DFT results

[r²SCAN] ordered PtGe0.5Si0.5 (Pmma), -2% biaxial strain in the (001) plane: largest Ge–ligand distance in the first coordination shell = 2.575 Å, lattice strain perpendicular to the (001) planes = 1.518 %
[PBE] Ni4MgPb (P-6m2), at 10 GPa: mean density of states in a window of roughly ±0.2 eV centred on EF = 0.630 states/eV per atom
[PBE] GaInO3 (R3c), +3% biaxial strain in the (0001) plane (remark: doubtful): strain energy Es = 21.64 meV/atom
[PBEsol] Al2Ga2PSb3 (Amm2), at 1 GPa: largest P–ligand distance in the first coordination shell = 2.471 Å, volumetric change = -1.633 %
[PBE] ordered Sn0.5Si0.5O2 (P2_1), +1.5% uniaxial strain along [010]: average volume per atom = 16.8 Å³ per atom
[LDA] Fe2Ni (I4/mmm): mean density of states in a window of roughly ±0.2 eV centred on EF = 0.834 states/eV per atom, mean magnitude of the group velocity on the Fermi surface = 3.488 10⁵ m/s, electron spin polarization in an energy window around EF = -32.97 %, maximum local spin moment = 2.496 μ_B
[PBE] RuMgO3 (Pnma): total magnetic moment per atom = 0.02 Bohr magnetons per atom
[PET-OMat-S (machine-learned potential)] VHfO4 (I-4m2): energy relative to the P21/c phase = 13.42 meV/atom
[MACE-MPA-0 (machine-learned potential)] Sn3In (Fm-3m), +1.6% uniaxial strain along [111]: strain energy Es = 0.706 meV/atom, tension-positive uniaxial stress = 0.498 GPa
[GW (G₀W₀@PBE)] ordered GeSe0.75Te0.25 (Pm), -1.2% biaxial strain in the (001) plane: calculated direct band gap = 1.043 eV
[MACE-MPA-0 (machine-learned potential)] ScVGa2 (Pmmm) (remark: without LO-TO splitting): highest optical phonon frequency at Γ = 228 cm^-1
[PET-OMat-S (machine-learned potential)] NbTaCN (Pmm2): average volume per atom = 11.3 Å³ per atom
[r2SCAN+D3(BJ)] BiLiF4 (R-3m): average volume per atom = 13.5 Å³ per atom [measured: BiLiF4 (I41/a): volume 13.25 Å³/atom (diffraction)]
[r²SCAN] rock-salt ZrC, +1.6% biaxial strain in the (110) plane: average volume per atom = 13.4 Å³ per atom [measured: unstrained ZrC (Fm-3m): volume 12.98 Å³/atom (298 K, diffraction)]
[PBEsol] rutile VO2 (P4_2/mnm), -1% biaxial strain in the (001) plane: average volume per atom = 9.5 Å³ per atom [measured: unstrained VO2 (P42/mnm): volume 9.77 Å³/atom (diffraction)]
[HSE06] ordered Cd0.2Mg0.8Se (I-4m2): calculated bandgap energy = 2.92 eV